Computed values

Cr2HfAlN4 (P2/m) by GGA-PBE => average of the 6 shortest interatomic distances from the Al site 2.088 angstrom
Al5GaAs4Sb2 (P1), -2% biaxial strain in the (100) plane by LDA => calculated lowest direct bandgap 0.776 eV
Ru2CoNiAl4 (R-3m) by GGA-PBE => density of states N(E) averaged over approximately EF ± 0.2 eV 0.216 states/eV per atom
Sn2SSe (Amm2) by rVV10 => calculated band gap 0.47 eV
BeCd3Zn2S6 (P3m1) by GGA-PBEsol => bulk modulus B 69 GPa
4Hc-TaSe2 by PBE+D3(BJ) => volume per atom 21.1 Å³/atom; vs experimental value: volume 21.75 Å³/atom (diffraction)
MnFePdNi5 (Amm2), +3% biaxial strain in the (001) plane by GGA-PBE => a 3.720 angstrom, lattice constant b 7.459 angstrom, length of lattice vector c 7.027 angstrom, ρ 8.698 g/cc, average nearest-neighbor distance 2.500 angstrom, shortest Ni nearest-neighbour distance 2.473 angstrom
Zn2SnSiO6 (R3) by GGA-PBEsol => conduction-band effective mass 0.25 m_0
KCuWN2 (P-4m2) by GGA-PBE => a 3.695 angstrom, length of lattice vector c 6.256 angstrom, ρ 6.114 g/cc, average nearest-neighbor distance 2.220 angstrom
Hf2S3Se, sheet, +1.5% uniaxial strain in its plane, at right angles to a shortest lattice vector by PET-OMat-S+D3(BJ) (machine-learned potential) => strain energy per atom 1.934 meV atom⁻¹, uniaxial stress (tension positive) 1.079 N/m
TaMoCSi (R3m), +1.6% biaxial strain in the (0001) plane by LDA => calculated band gap 0.00 eV
MgS2 (R-3m), started as C2/m by LDA (VWN) (remark: doubtful: it includes the strain energy of another functional's geometry) => ΔE relative to R-3m 0.01 meV atom⁻¹